Simulation summary

formula; symmetry; system; theory; remark; result; measured
rock-salt SrTe; Fm-3m; -; r²SCANh; -; calculated bandgap energy 2.66 eV; smallest direct gap 3.6 eV (optical spectroscopy)
(110)-oriented tetragonal CuGaSi2As4 surface; I-4; -; r²SCAN; may be polar; surface formation energy 0.81 J m-2; -
NiRhO3; R-3; -; r²SCAN; -; "largest atom-resolved magnetic moment 1.65 Bohr magnetons; saturation magnetization 0.69 T"; -
orthorhombic TeO2 (tellurium dioxide); Pbcn; -; HSE06+D3; -; magnetic moment per atom 0.00 μ_B/atom; -
tetragonal RbRh2As2; I4/mmm; -; r²SCAN; -; calculated bandgap energy 0.00 eV; -
pyrochlore bismuth ruthenate; -; gap: HSE06, wavelength: 248, period: 100, width: 30, height: 150; r²SCAN, with independent particles; -; "real part of the film's complex refractive index at 248 nm 2.79; extinction coefficient k of the film at 248 nm 1.36"; -
rhombohedral Sc4Zr3NbN8; R-3m; -; r²SCAN; -; magnetic moment per atom 0.00 μ_B/atom; -
monoclinic MnGeO4; P2/c; -; r²SCAN; -; "G-modulus 151 GPa; Young's modulus (Y) 376 GPa"; -
rhombohedral HfTaC2; R-3m; -; r²SCAN; -; ρ(300 K) for 8 nm × 8 nm wire from r2SCAN 29.9 μΩ-cm; -
orthorhombic Pd9Zn10; Immm; -; r²SCAN; -; "G-modulus 57 GPa; Young's modulus (Y) 152 GPa"; -
orthorhombic indium monosulfide; -; -; HSEsol; -; volume per atom 23.5 Å^3/atom; volume 23.29 Å³/atom (diffraction)
tetragonal MgAg3; P4/mmm; -; r²SCAN; -; "G-modulus 28 GPa; Young's modulus (Y) 75 GPa"; -
Pt6AsS11; P2/m; -; r²SCAN; -; volume per atom 19.1 Å^3/atom; -
(112)-oriented monoclinic MoTc4Si3 surface; C2/m; -; r²SCAN; -; surface formation energy 2.31 J m-2; -
CuAlTeS; Cc; -; r²SCAN; -; "density 4.62 g/cc; formation energy with respect to competing phases 45 meV per atom; cohesive energy 3.83 eV/atom"; -
monoclinic Ba2Sn3O8; C2/m; -; Boltzmann equation in r²SCAN; -; "r2SCAN BTE coherent share of κ_lat at 300 K 3.39 %; r2SCAN Boltzmann-transport lattice thermal conductivity anisotropy (highest/lowest direction) at 300 K 1.57; lattice thermal conductivity along the least conductive direction at 300 K (BTE, r2SCAN) 5.14 W/m·K; mean relative spectral width of the phonon modes at 300 K from Boltzmann transport theory at the r²SCAN level 1.75 %; κl,avg (300 K, phonon BTE, r2SCAN) 6.58 W/m·K; r2SCAN orientationally averaged lattice thermal conductivity κ_lat for 20 nm grains at 300 K 2.3 W/m·K"; -
triclinic Co2V2O7 (cobalt pyrovanadate); P-1; -; r²SCAN+U; -; formation enthalpy -1.99 eV/atom; -
rock-salt scandium bismuthide; Fm-3m; -; r²SCAN; -; "spin polarization of the current (negative for minority spin) 0.00 %; lowest plasma frequency ωp along any direction 2.49 eV; highest Drude plasma frequency along any direction 2.49 eV; resistivity–MFP product 53.4 10⁻¹⁶ Ω m²; ρλ along the best axis 53.4 10⁻¹⁶ Ω m²; resistivity–mean free path product along the least favorable axis 53.4 10⁻¹⁶ Ω m²"; -
trigonal Sb4As2Te3; P-3m1; -; r²SCAN+D4; only rough, in a semimetal; middle principal plasma frequency normalised by the highest 1; -
cubic Na3BiSe3; P2_13; -; r²SCAN; -; r2SCAN electronic dielectric constant 6.76; -
orthorhombic LiGaGe2N4; Pmn2_1; temperature: 300; r²SCAN; -; "phonon thermal conductivity κph in the direction where it is highest, from the Boltzmann equation with r2SCAN at 300 K 75.29 W/m·K; average lattice thermal conductivity κL at 300 K without isotope scattering (Boltzmann transport equation, r2SCAN) 73.35 W/m·K; 4ph scattering rate Γ_4ph normalised by the total rate for heat-carrying modes at 300 K (BTE with r2SCAN force constants) 1.9 %; κ-weighted median phonon MFP (r2SCAN, BTE, 300 K) 306.5 nm; κL along a at 300 K (BTE, r2SCAN) 70.13 W/m·K; component of the lattice thermal conductivity tensor along b at 300 K (DFT-r2SCAN, BTE) 52.53 W/m·K"; -
monoclinic Na2AgAuO4; P2/m; -; r²SCAN; -; formation enthalpy -0.85 eV/atom; -
monoclinic MnHg2Ga4Sn2; P2/m; -; r²SCAN; -; volume per atom 21.3 Å^3/atom; -
orthorhombic Al2S3 (aluminium sulfide); Cmc2_1; -; r²SCAN+rVV10; -; magnetic moment per atom 0.00 μ_B/atom; -
(010)-oriented orthorhombic NaTlS surface; Pnma; -; r²SCAN; -; surface formation energy 0.24 J m-2; -
monoclinic SrAl2GeO6; C2/m; -; r²SCAN; -; volume per atom 12.3 Å^3/atom; -
tetragonal Ca2AgAuTi4O12; P4_2/nmc; -; Meep, on r²SCAN with the gap of HSE06; -; zone efficiency of a planar lens at 633 nm 49 %; -
zinc-blende gallium nitride; F-43m; -; r²SCAN; -; "hydrostatic charge constant (dh) 0.0 pC/N; maximum shear-mode piezoelectric charge coefficient 2.2 pC/N; maximum thickness-shear mode (TSM) coupling k² 0.9 %"; -
Sc4Nb5C4N5; P63mc; -; r²SCAN; -; B0 264 GPa; -
Cs4Te2Se3S; Pm; -; r²SCAN; -; r2SCAN electronic dielectric constant 5.60; -
rhombohedral MgTaN2; R-3m; -; r²SCAN, from the optical spectrum; -; plasma frequency of the conduction electrons 5.63 eV; -
trigonal Hf2NH; P3m1; -; r²SCAN; -; B0 204 GPa; -